Computed values

1. Gd2O3 (Ia-3): HSE theoretical max. energy gap near E_F 5.009 eV, theoretical electronic gap between occupied and empty levels 5.009 eV, largest atomic spin magnetic moment 6.937 μB [measured: band gap 5.4 eV (cubic)]
2. CuSiO3 (Pmma): DD-RSH-CAM (remark: not the ground state; doubtful) theoretical max. energy gap near E_F 6.948 eV [measured: CuSiO3 (dehydrated dioptase, R-3): band gap 3.52 eV (powder, 300 K, UV-VIS reflectance)]
3. Ag8Cd4Sn4Te15Se (Cm): HSE theoretical max. energy gap near E_F 0.601 eV, theoretical electronic gap between occupied and empty levels 0.601 eV
4. rhombohedral BiAlO₃, Pt_Bi center, 1 of 8 replaced: HISS theoretical max. energy gap near E_F 3.494 eV, theoretical electronic gap between occupied and empty levels 3.494 eV, M_tot per cell 1 μB, largest atomic spin magnetic moment 0.537 μB
5. InGaAlP₃ (P2₁): r2SCAN+D4 theoretical max. energy gap near E_F 1.839 eV, theoretical electronic gap between occupied and empty levels 1.839 eV
6. SnGeSSe₃ (P2₁/m), Cl_S center, 1 of 4 replaced: HSE06+D3(BJ) theoretical max. energy gap near E_F 0.637 eV, theoretical electronic gap between occupied and empty levels 0.000 eV
7. silicon pyrophosphate (P2₁/c): HSE theoretical max. energy gap near E_F 7.531 eV, theoretical electronic gap between occupied and empty levels 7.531 eV
8. SbSeCl, I substituting for Cl in a sheet, 1 in 12: r2SCAN+D3(BJ) theoretical max. energy gap near E_F 1.553 eV, theoretical electronic gap between occupied and empty levels 1.553 eV
9. Rb₂AgBr₃ (Pnma): GGA-PBEsol theoretical max. energy gap near E_F 2.596 eV, theoretical electronic gap between occupied and empty levels 2.596 eV
10. Al2Te2ClBr (Cm), neutral Cl vacancy, 36-atom cell: HSE06+D3(BJ) theoretical max. energy gap near E_F 1.613 eV, theoretical electronic gap between occupied and empty levels 1.613 eV, M_tot per cell 1 μB, largest atomic spin magnetic moment 0.334 μB
11. CsSnGaF6 (P1), neutral F vacancy (site 4 of 6), 27-atom cell: GGA-PBEsol theoretical max. energy gap near E_F 1.845 eV, theoretical electronic gap between occupied and empty levels 0.690 eV
12. Mg2ZnWO6 (R3): LDA theoretical max. energy gap near E_F 2.959 eV, theoretical electronic gap between occupied and empty levels 2.959 eV
13. Cs₃RbBr₄ (I4/mmm), Brᵢ[0] center, 32-atom host supercell: HSE06+SOC theoretical max. energy gap near E_F 2.769 eV, theoretical electronic gap between occupied and empty levels 1.508 eV, M_tot per cell 0.992 μB, largest atomic spin magnetic moment 0.399 μB, max. abs. orbital moment on a single atom 0.036 μB
14. Cd₂Hg₅Te₇ (I-4m2), V_Hg[0] center (site 3 of 3), 28-atom host supercell: HISS (remark: doubtful: the moment doesn't fit the electron count, so bands are partly filled on this k-mesh) theoretical max. energy gap near E_F 0.558 eV, theoretical electronic gap between occupied and empty levels 0.000 eV, M_tot per cell 0.760 μB, largest atomic spin magnetic moment 0.136 μB
15. Cd₅HgSe₄Te₂ (Cm), As_Te center (next to 3 Cd and 1 Hg), 1 of 6 replaced: r²SCAN theoretical max. energy gap near E_F 0.461 eV, theoretical electronic gap between occupied and empty levels 0.000 eV
16. LaTaO4 (Cmc21), Rh substituting for Ta, 12.5% Rh: GGA-PBEsol (remark: doubtful) theoretical max. energy gap near E_F 1.748 eV